Calculated properties

At the r2SCAN level, an atomically thin sheet of WVTe4 (lattice parameters set to WMoTe4 values) shows a total magnetic moment per atom of 0.2 Bohr magnetons per atom. According to PBE, corundum-type Ga2O3 has a density ρ of 6.160 g/cm³, a mean nearest-neighbour distance of 1.955 Å, a lattice constant a of 5.066 Å, a c-axis length of 13.64 Å and an average nearest-neighbor distance at the 6-coordinate Ga site of 2.031 Å. Measurements on it find a density of 6.44 g/cm³ (alpha) and a = 4.982, c = 13.433 Å (powder). According to CHGNet 0.3.0 (machine-learned potential), Ba2FeNbO6 in P4/mmm has a G_VRH of 62.33 GPa, a VRH-averaged elastic modulus E of 161.2 GPa, an elastic stiffness constant C11 of 247.8 GPa, an elastic stiffness constant C12 of 90.41 GPa, an elastic stiffness constant C13 of 83.00 GPa and an elastic stiffness constant C33 of 176.1 GPa. According to RPBE, InGa5N6 in P31m (+2% biaxial strain parallel to (10-10), zero out-of-plane strain) has a calculated band-gap energy of 1.3 eV. According to PBEsol, Sr2PbSnO6 in P4/mmm (lattice parameters set to Ba2PbSnO6 values) (remark: doubtful) has a density of states within about 0.2 eV of the Fermi energy of 0.053 states/eV per atom. At the PBE level, ScYO3 in P63/mmc (at p = 6 GPa) shows a lattice constant a of 3.565 Å, a c-axis length of 12.47 Å, a density ρ of 4.400 g/cm³, a mean nearest-neighbour distance of 2.163 Å, a shortest O–neighbor distance in the first coordination shell of 2.058 Å and a d_max from O to its first coordination shell of 2.242 Å. Measurements on ScYO3 (perovskite, Pnma) at ambient pressure find a density of 4.931 g/cm³ (from unit-cell volume). At the LDA level, B20 PtAl shows a calculated band-gap energy of 0.0 eV. When PtAl (P213) is measured, the band gap is 0 eV (cubic chiral B20 (FeSi type), metallic, no gap). According to MACE-MPA-0 (machine-learned potential), Hf3Ru2CoAs3 in Amm2 (-0.75% biaxial strain in the (001) plane) has a mean atomic volume of 16 Å³/atom. At the PBEsol level, B2Te5 in I4/m shows a hole eff. mass (directional harmonic avg.) of 0.294 m0. According to HSE06@PBE, GaB4P5 in Cm (under biaxial strain of +2.4% in the (001) plane) has a calculated direct band gap of 1.399 eV. According to LDA, Fe2GaAs in P21 (under biaxial strain of -2% in the (001) plane) has a d_max from Ga to its first coordination shell of 2.880 Å and a relative change in the (001) interplanar spacing of 2.137 %. According to LDA, BP in P-6m2 has a bulk modulus K of 74 GPa. Experiment gives BP (zinc blende, F-43m) a bulk modulus of 173 GPa (elastic measurements). According to LDA, Ag3SBr in Fmm2 has a formation energy per atom of -0.2 eV/atom. According to PBEsol, MgZnSi2O6 in Cm has a mean atomic volume of 10 Å³/atom. At the PET-OMat-S (machine-learned potential) level, Al3PAs2 in Imm2 (uniaxial [100] strain of +2%) shows a mean atomic volume of 23 Å³/atom. According to PBEsol, Cd3Se2Te in P3m1 (under biaxial strain of +1% in the (0001) plane) has an energy difference ΔE with respect to the unstrained lattice of 1.470 meV per atom and a mean in-plane normal stress in the tension-positive convention of 0.780 GPa. At the SevenNet-l3i5 (machine-learned potential) level, Co4NiGe10 in I4/mmm (remark: without LO-TO splitting) shows a highest-frequency Γ mode without LO–TO splitting of 261 cm⁻¹. According to PBE, Sn2Si3Ge5 in R3m (-4.5% [1-100] uniaxial strain, lateral dimensions fixed) has a mean nearest-neighbour distance of 2.448 Å, a shortest Ge–neighbor distance in the first coordination shell of 2.419 Å and a d_max from Ge to its first coordination shell of 2.574 Å. According to PET-OMat-S (machine-learned potential), FeSi-type RuSi in P213 (at 3 GPa) (remark: without LO-TO splitting) has a highest-frequency Γ mode without LO–TO splitting of 435 cm⁻¹. According to PBEsol, PbZnSSe in P4/mmm has a minimum optical phonon frequency ω_min at the Γ point (imaginary modes negative) of -142.1 cm⁻¹. At the PBEsol level, LiPb in Amm2 shows a density of states within about 0.4 eV of the Fermi energy of 0.378 states/eV per atom. At the PBE level, Pr3FeNi7Al in P63/mmc shows a lattice constant a of 5.192 Å and a c-axis length of 16.34 Å. According to PBEsol, an atomically thin sheet of SnBiSbTe4 (in-plane strain: +1%, biaxial) (remark: doubtful) has a hole eff. mass (directional harmonic avg.) of 0.528 m0. At the PBE level, TiNbN2 in P4/mmm (uniaxial [110] strain of -1%) shows a mean atomic volume of 10 Å³/atom.